{"formula": "C54 TiGe2", "xc": "r2SCAN", "plasma frequency ωp [eV]": 5.0, "r.m.s. band velocity at the Fermi level [×10⁶ m/s]": 0.69, "logarithmic average phonon frequency ω_log [meV]": 20, "coupling-weighted RMS phonon energy [meV]": 24, "product λ⟨ω²⟩ of electron-phonon coupling strength and mean-square phonon energy [meV²]": 170, "median phonon energy weighted by α²F(ω)/ω [meV]": 21}
{"formula": "La2NiPt3Si4", "sg": "No. 115", "xc": "PBEsol+SOC", "a-axis plasma energy [eV]": 4.6, "Drude plasma energy ħω_p in the c direction [eV]": 2.1}
{"formula": "hexagonal Laves phase CaMg2", "xc": "r2SCAN", "a-axis plasma energy [eV]": 4.2, "Drude plasma energy ħω_p in the c direction [eV]": 4.4}
{"formula": "CuAl", "sg": "No. 12", "xc": "r2SCAN", "plasma frequency ωp [eV]": 6.5, "r.m.s. band velocity at the Fermi level [×10⁶ m/s]": 0.96, "total DOS at the Fermi level (both spins) [per eV per atom]": 0.23, "electron–phonon mass-enhancement parameter λ": 0.24, "transport e-ph coupling strength (λtr)": 0.27, "energy below which phonons contribute 50% of the transport coupling constant λtr [meV]": 17}
{"formula": "Ag3Sn", "sg": "No. 44", "xc": "PBEsol+SOC", "a-axis plasma energy [eV]": 7.2, "plasma frequency along the b axis [eV]": 7.0, "Drude plasma energy ħω_p in the c direction [eV]": 7.4}
{"formula": "Pd2AgBi", "sg": "Fm-3m", "xc": "r2SCAN", "plasma frequency ωp [eV]": 5.9, "r.m.s. band velocity at the Fermi level [×10⁶ m/s]": 0.84, "total DOS at the Fermi level (both spins) [per eV per atom]": 0.34, "electron–phonon mass-enhancement parameter λ": 0.60, "transport e-ph coupling strength (λtr)": 0.71, "energy below which phonons contribute 50% of the transport coupling constant λtr [meV]": 5.4}
{"formula": "LaY5In6", "sg": "No. 71", "xc": "r2SCAN", "plasma frequency ωp [eV]": 3.3, "r.m.s. band velocity at the Fermi level [×10⁶ m/s]": 0.50, "logarithmic average phonon frequency ω_log [meV]": 8.7, "coupling-weighted RMS phonon energy [meV]": 11, "product λ⟨ω²⟩ of electron-phonon coupling strength and mean-square phonon energy [meV²]": 37, "median phonon energy weighted by α²F(ω)/ω [meV]": 9.1}
{"formula": "LaAu2Si2", "sg": "I4/mmm", "xc": "r2SCAN", "plasma frequency ωp [eV]": 4.9, "r.m.s. band velocity at the Fermi level [×10⁶ m/s]": 0.83, "logarithmic average phonon frequency ω_log [meV]": 12, "coupling-weighted RMS phonon energy [meV]": 20, "product λ⟨ω²⟩ of electron-phonon coupling strength and mean-square phonon energy [meV²]": 140, "median phonon energy weighted by α²F(ω)/ω [meV]": 9.0}
{"formula": "Ca6RhAg2", "sg": "P-62m", "xc": "r2SCAN", "a-axis plasma energy [eV]": 2.6, "Drude plasma energy ħω_p in the c direction [eV]": 2.8}
{"formula": "LuNi2B2C", "sg": "No. 139", "measured": "plasma energy = 3.3 eV (in the basal plane, at room temperature, by infrared reflectance, on a single crystal), plasma energy = 4 eV (quoted from Bommeli et al. 1997)", "xc": "r2SCAN", "a-axis plasma energy [eV]": 4.9, "Drude plasma energy ħω_p in the c direction [eV]": 4.7}
{"formula": "Zr3Zn3N", "sg": "No. 227", "xc": "r2SCAN", "plasma frequency ωp [eV]": 1.9, "r.m.s. band velocity at the Fermi level [×10⁶ m/s]": 0.23, "total DOS at the Fermi level (both spins) [per eV per atom]": 0.43, "transport e-ph coupling strength (λtr)": 0.44, "energy below which phonons contribute 50% of the transport coupling constant λtr [meV]": 19, "energy below which phonons contribute half of the electrical resistivity at 77 K [meV]": 17}
{"formula": "NiAs-type NiBi", "sg": "No. 194", "xc": "r2SCAN", "plasma frequency ωp [eV]": 6.4, "r.m.s. band velocity at the Fermi level [×10⁶ m/s]": 0.68, "total DOS at the Fermi level (both spins) [per eV per atom]": 0.66, "electron–phonon mass-enhancement parameter λ": 0.35, "transport e-ph coupling strength (λtr)": 0.37, "energy below which phonons contribute 50% of the transport coupling constant λtr [meV]": 12}
{"formula": "CaMg2Au4", "sg": "I4/mmm", "xc": "PBEsol+SOC", "plasma frequency ωp [eV]": 5.1, "r.m.s. band velocity at the Fermi level [×10⁶ m/s]": 0.78, "total DOS at the Fermi level (both spins) [per eV per atom]": 0.31, "electron–phonon mass-enhancement parameter λ": 0.24, "transport e-ph coupling strength (λtr)": 0.25, "energy below which phonons contribute 50% of the transport coupling constant λtr [meV]": 8.1}
{"formula": "RhPdGe2", "sg": "Pmc21", "xc": "r2SCAN", "plasma frequency ωp [eV]": 3.6, "r.m.s. band velocity at the Fermi level [×10⁶ m/s]": 0.47, "logarithmic average phonon frequency ω_log [meV]": 13, "coupling-weighted RMS phonon energy [meV]": 17, "product λ⟨ω²⟩ of electron-phonon coupling strength and mean-square phonon energy [meV²]": 140, "median phonon energy weighted by α²F(ω)/ω [meV]": 14}
{"formula": "YPtAs", "sg": "No. 194", "xc": "PBEsol+SOC", "a-axis plasma energy [eV]": 2.4, "Drude plasma energy ħω_p in the c direction [eV]": 3.9}
{"formula": "SrNi3Ge2", "sg": "No. 194", "xc": "r2SCAN", "a-axis plasma energy [eV]": 5.9, "Drude plasma energy ħω_p in the c direction [eV]": 1.2}